First-principles data

According to GW (G₀W₀@r²SCAN), BeHg2ZnTe4 in R3m ((10-10)-plane biaxial strain: +1.2%) has a computed E_gap of 0.7 eV.
According to DFT (LDA), Pt2CuAl in I4/mmm has a volume of 13 Å^3/atom.
According to rVV10, CaAuB in P-6m2 has an electronic DOS in a window of about ±0.2 eV centered on the Fermi energy of 0.651 states/eV per atom.
At the SevenNet-0 (machine-learned potential) level, Ca3As2P in P-62m (-0.75% strain applied along the [0001] axis) shows a volume of 26 Å^3/atom.
According to DFT-HSE06, CsRbK2Cl4 in P2/m (remark: without LO-TO splitting) has a highest optical phonon frequency at Γ of 148 cm⁻¹.
According to SevenNet-l3i5 (machine-learned potential), WAlSe2S2 in Cmmm (remark: doubtful: the cell and its end members may not have kept one structure) has a mixing enthalpy with respect to Cmmm WAlS4 and Cmmm WAlSe4 of -10.68 meV atom⁻¹.
According to DFT-r2SCAN, WNi2 in Immm has a crystal density of 13.73 g/cc, a mean nearest-neighbor separation of 2.533 Å, a unit-cell edge length a of 2.636 Å, a b-axis lattice constant of 3.608 Å, a c of 7.660 Å and a mean W-site bond distance (CN = 12) of 2.584 Å.
At the DFT-r2SCAN level, Ba4P2O in Cmce ((001)-plane biaxial strain: -1%) (remark: without LO-TO splitting) shows a highest optical phonon frequency at Γ of 386 cm⁻¹.
According to PET-OMAD-S (machine-learned potential), Ca2Pt3Au3Al4 in Cmmm has an incompressibility of 120 GPa.
According to DFT-HSE06, KLi2Bi in Pmmn has a formation energy per atom of -0.6 eV/atom.
According to HSE06+D3(BJ), Bi3AsSe6 in R3m ((0001)-plane biaxial strain: +1%) has a computed lowest direct band-gap energy E_dir of 0.495 eV.
At the DFT-r2SCAN level, LuScCu2O2S2 in P4mm shows a lowest optical phonon frequency at Γ (imaginary shown as negative) of 32.86 cm⁻¹.
According to MACE-MPA-0 (machine-learned potential), BaAuSiGe2 in I4mm has a C44 of 33.00 GPa, a VRH Poisson's ratio of 0.312, a longitudinal sound velocity vl (polycrystalline) of 3.614 km/s, a transverse elastic wave velocity in the polycrystal of 1.888 km/s and a ΘD (elastic) of 221.7 K.
At the HSE06+D3(BJ) level, MgZnPb2Br8 in C2/m (-4.5% [010] uniaxial strain, lateral dimensions fixed) shows a computed lowest direct band-gap energy E_dir of 3.557 eV, a total energy per atom referenced to zero strain of 9.527 meV atom⁻¹ and a σ_uniaxial (tensile > 0) of -2.437 GPa.
According to DFT-PBEsol, Ba2CuSeO6 in Fm-3m (remark: doubtful: the cell is unstable against strain in DFT) has a C11 of 102.8 GPa, a C12 of 146.1 GPa and a C44 of 92.31 GPa.
According to r²SCAN+D3(BJ), α-V2O5 ((100)-plane biaxial strain: -1.5%) (remark: without LO-TO splitting) has a highest optical phonon frequency at Γ of 1046 cm⁻¹. In the lab, unstrained V2O5 (Pmmn) shows a highest zone-centre phonon of 992 cm⁻¹ (Raman spectroscopy).